Computed values

Q: What does AM05 give for MgCu2HfO4 [P-6m2, hexagonal] (remark: doubtful: it includes the strain energy of another functional's geometry)?
A: The enthalpy of formation is -1.71 eV atom⁻¹.

Task: estimate the PET-OMAD-S (machine-learned potential) result for GaAlSb2 [P-4m2, tetragonal].
Answer: lowest zone-center optical phonon frequency (negative if imaginary) 60.72 cm-1

Q: What does GGA-PBEsol give for TiNbAlC [P-6m2, hexagonal]?
A: The average DOS within approximately ±0.2 eV of the Fermi level is 0.347 states/eV per atom.

Q: What does GGA-PBEsol give for La2Au4ZnGe [R-3m, rhombohedral]?
A: The enthalpy of formation is -0.56 eV atom⁻¹.

Task: estimate the r²SCAN+D3(BJ) result for barium disulfide (BaS2) [Cmmm, orthorhombic].
Answer: V/N 29.0 Å³ per atom
Experiment gives BaS2 (C2/c) a volume of 29.04 Å³/atom (diffraction).

Q: What does PET-OMAD-S (machine-learned potential) give for Li2PbNSb [P4/mmm, tetragonal]?
A: The K_0 is 55 GPa.

Q: What does MACE-MPA-0 (machine-learned potential) give for Ru3Pd2Ge2Si3 [Cmmm, orthorhombic] (under 3 GPa)?
A: The V/N is 13.5 Å³ per atom.

Task: estimate the r²SCAN result for t-zirconium oxide.
Answer: ρ 6.036 g cm⁻³, unit-cell parameter a 3.601 Å, lattice parameter c 5.228 Å and mean distance d_avg of the 4 nearest atoms from the Zr site 2.074 Å
When it is measured, the density is 6.1 g/cm³ (tetragonal) and a = 3.599, c = 5.159 Å (powder X-ray diffraction).

Task: estimate the AM05 result for titanium(IV) oxide(B) (+3.6% uniaxial deformation along [001], cell otherwise fixed).
Answer: conduction-band effective mass 1.74 m0
Experiment gives unstrained TiO2 (anatase, I41/amd) an electron mass of 1 m_e (single crystal).

Task: estimate the EAM (force field) result for CsCl-type CuZr (+1.5% isotropic strain within the (111) plane).
Answer: V/N 17.1 Å³ per atom

Q: What does GFN1-xTB (tight binding) give for WSSe [P-6m2, hexagonal]?
A: The computed E_g is 0.96 eV.
In experiments on WSSe (P3m1), the optical gap is 1.84 eV (film, 1 layer, photoluminescence band centre).

Q: What does LDA give for indium(II) telluride (InTe) [P63/mmc, hexagonal]?
A: The V/N is 34.2 Å³ per atom.
Measurements on InTe (Fm-3m) find a volume of 29.22 Å³/atom (diffraction).

Q: What does r²SCAN give for MgCdZn2O4 [P3m1, trigonal] (+1.5% isotropic strain within the (0001) plane)?
A: The V/N is 13.1 Å³ per atom.

Q: What does MACE-MPA-0 (machine-learned potential) give for K2VNbO6 [Fm-3m, cubic]?
A: The VRH shear modulus G is 105.4 GPa, the E_VRH is 261.6 GPa, the elastic stiffness coefficient c11 is 337.1 GPa, the elastic stiffness coefficient c12 is 84.03 GPa, the elastic stiffness coefficient c44 is 93.21 GPa and the ν_H is 0.241.

Task: estimate the r²SCAN result for 2H-copper(I) gallium oxide (+1% isotropic strain within the (0001) plane).
Answer: V/N 11.1 Å³ per atom
As measured, unstrained CuGaO2 (R-3m) has a volume of 11.32 Å³/atom (diffraction).

Task: estimate the MS2 result for Cu6ZnGe [P-6m2, hexagonal] (remark: doubtful: it includes the strain energy of another functional's geometry).
Answer: enthalpy of formation -0.06 eV atom⁻¹

Task: estimate the GGA-PBEsol result for ScTaMn4 [P-6m2, hexagonal] (+2.4% isotropic strain within the (0001) plane).
Answer: strain component in the direction normal to (0001) -2.376 %

Q: What does PBE+D3(BJ) give for a free-standing 2D crystal of BiSb3Te6?
A: The conduction band minimum below the vacuum level is 4.29 eV.

Task: estimate the GGA-PBEsol result for Ga2ScAlO6 [R-3].
Answer: computed minimum direct energy gap 3.796 eV

Q: What does HSE06@PBE give for defect chalcopyrite zinc selenogallate?
A: The computed minimum direct energy gap is 2.360 eV.
As measured, ZnGa2Se4 (I-4) has a band gap of 2.2 eV (defect chalcopyrite, 298 K, approximate).

Q: What does PBE0 give for Li2ZrTeO6 [R3, rhombohedral] (-0.8% isotropic strain within the (0001) plane)?
A: The computed E_g is 5.36 eV.
Experiment gives unstrained Li2ZrTeO6 (R3) a band gap of 4.06 eV.

Task: estimate the LDA result for HfZrS3Se [P3m1] (+2% uniaxial strain along [0001], other dimensions held) (remark: doubtful: the gap is so narrow that the bands may be inverted).
Answer: conduction-band effective mass 0.48 m0

Task: estimate the r²SCAN result for HfWO4 [Cmmm].
Answer: average DOS within approximately ±0.2 eV of the Fermi level 0.718 states/eV per atom

Q: What does GGA-PBEsol give for Ti2PbSnO6 [R-3, rhombohedral] (remark: doubtful)?
A: The m_h* (harmonic average over directions) is 1.880 m0.